First-principles data

TiSi, (100) film, about 11 Å thick
functional: PBEsol
work function φ: 3.91 eV

AlGaAs2 [P4/mmm], (110) surface, 8.0 Å film
functional: PBE
work function φ: 4.87 eV

(010)-oriented orthorhombic TiSi2 surface [Immm], 5.1 Å thin film
functional: RPBE
work function φ: 4.15 eV
experiment: TiSi2 (Fddd): work function 4 eV (approximate mid-value of reported values)

(0001)-oriented hcp Cd surface [P6_3/mmc], 10.6 Å thin film
functional: LDA
remark: doubtful: the k-mesh, or the interpolation on it, may be too coarse
work function φ: 4.03 eV
experiment: Cd (hexagonal close-packed, P63/mmc): work function 4.07 eV (photoelectric)

(11-20)-oriented 1T-PtTe2 surface, 6.1 Å thin film
functional: PBEsol
work function φ: 5.02 eV
experiment: PtTe2 (1T, P-3m1): work function 4.65 eV (single crystal, (001) face, ultraviolet photoelectron spectroscopy)

Nb2AsP [Imm2], (010) surface, 10.1 Å film
functional: LDA
work function φ: 4.81 eV

(11-20)-oriented rhombohedral IrAl surface [R-3m], 8.4 Å thin film
functional: LDA
work function φ: 4.72 eV

(100)-oriented orthorhombic Al2CuCoRu2 surface [Cmmm], 4.1 Å thin film
functional: PBE
work function φ: 4.55 eV

(0001)-oriented rhombohedral Sb surface, 18.4 Å thin film
functional: PBE+D4
work function φ: 4.25 eV
experiment: Sb (rhombohedral, R-3m): work function 4.55 eV

orthorhombic ordered W0.5Mo0.5O3 [Amm2], atomically thin sheet, 2-layer slab
functional: r²SCAN
remark: doubtful
work function φ: 8.03 eV

monoclinic HfTeS2 [P2_1/m], atomically thin sheet, 2-layer slab
functional: r2SCAN+rVV10
work function φ: 4.76 eV

(100)-oriented tetragonal Al4Ba surface [I4/mmm], 6.8 Å thin film
functional: r²SCAN
work function φ: 3.62 eV